DFT results

PBEsol run on layered hexagonal AlN co-doped with 8.33 cat% Ca and 8.33 cat% Zr, held flat, stress-free, Al40Ca4Zr4N48 SQS supercell, one configuration (remark: not checked against measurements) finished: lattice constant a = 3.391 Å, cell parameter c = 4.293 Å
PBEsol run on wurtzite AlN (P63mc, No. 186) finished: a = 3.113 Å, cell parameter along the c axis = 4.982 Å [observed: a = 3.112, c = 4.982 Å (wurtzite)]
PBEsol run on InP (F-43m), under a constant hydrostatic pressure of 8 GPa finished: a = 5.693 Å [observed: InP (F-43m) at ambient pressure: a = 5.868 Å (300 K)]
LDA run on perovskite SrHfO3, (001) film at +1% biaxial strain, space group Pnma, pseudocubic axes a ≤ b (remark: not checked against measurements) finished: a = 4.077 Å, lattice constant b = 4.077 Å, unit-cell edge length c = 4.007 Å, volume per f.u. = 66.60 Å3, average bond angle at anions shared by neighboring octahedra = 156.0 degrees
r2SCAN+rVV10 run on NaCl-type GaN with 16.7% Zn and 16.7% Zr substitution on the cation sublattice, stress-free, Ga32Zn8Zr8N48 SQS supercell, one configuration (remark: not checked against measurements) finished: lattice constant a = 4.314 Å
PBEsol run on NaCl-type GaN with 12.5% Zn and 12.5% Si substitution on the cation sublattice, stress-free, Ga36Zn6Si6N48 SQS supercell, one configuration (remark: not checked against measurements) finished: lattice constant a = 4.202 Å
r2SCAN+rVV10 run on zinc blende AlN with Zn on 2.08% of the cation sites and O on 2.08% of the anion sites, stress-free, one quasi-random Al47ZnN47O cell (remark: not checked against measurements) finished: lattice constant a = 4.368 Å
LDA run on scandium-doped GaN, rocksalt phase, doping level 8.33% of cation sites, stress-free, Ga44Sc4N48 SQS supercell, one configuration finished: lattice constant a = 4.207 Å
LDA run on TiO2:La (rutile, 2 La_Ti + 1 V_O in 8 f.u.), lowest-energy site configuration examined, film of (001) orientation biaxially strained to +2%, P1 space group, axes as in ideal rutile with b ≥ a (remark: not checked against measurements; the rutile cell is partly reconstructed) finished: a = 5.074 Å, lattice constant b = 5.143 Å, unit-cell edge length c = 2.995 Å, volume per f.u. = 38.03 Å3, largest cell-angle deviation Δθ_max from 90° = 12.3 degrees
PBEsol run on wurtzite Al0.83Sc0.17N with O on 12.5% of the anion sites and compensating vacancies on 4.17% of the cation sites, stress-free, one quasi-random Al38Sc8N42O6 cell (remark: not checked against measurements) finished: lattice constant a = 3.194 Å, cell parameter c = 4.964 Å
LDA run on layered hexagonal GaN alloyed with La (8.33% of the cation sublattice), flat layers imposed, +1% biaxial strain relative to the wurtzite phase's (0001) plane, one Ga44La4N48 SQS cell (remark: not checked against measurements) finished: lattice constant a = 3.255 Å, cell parameter c = 5.082 Å
r2SCAN run on La4Sb3 (I-43d, No. 220) (remark: without dispersion, so weakly bound layers or chains may lie too far apart) finished: a = 9.727 Å [observed: a = 9.63 Å]
r2SCAN+rVV10 run on anatase cell of 12 TiO2 units in which scandium replaces 2 of the titanium atoms and 1 oxygen atom is missing, stress-free P1 structure, lowest-energy arrangement identified, parent anatase axes, a ≤ b (remark: not checked against measurements) finished: a = 3.767 Å, lattice constant b = 3.855 Å, unit-cell edge length c = 9.811 Å, volume per f.u. = 35.62 Å3, largest cell-angle deviation Δθ_max from 90° = 0.7 degrees
r2SCAN run on Ta (Im-3m, No. 229), isobaric, 8 GPa hydrostatic pressure finished: a = 3.262 Å [observed: Ta (body-centered cubic, Im-3m) at ambient pressure: a = 3.303 Å (293 K)]
r2SCAN run on wurtzite GaN doped with 41.7% Sc on the cation sites, film orientation (0001), -1% biaxial strain, Ga28Sc20N48 simulation cell, one quasi-random structure (remark: not checked against measurements) finished: lattice constant a = 3.304 Å, cell parameter c = 5.264 Å
RPBE run on Ni2LaSi (R-3m, No. 166) finished: a = 4.0572 Å, cell parameter along the c axis = 15.2432 Å [observed: a = 4.026, c = 15.066 Å (293 K, diffraction)]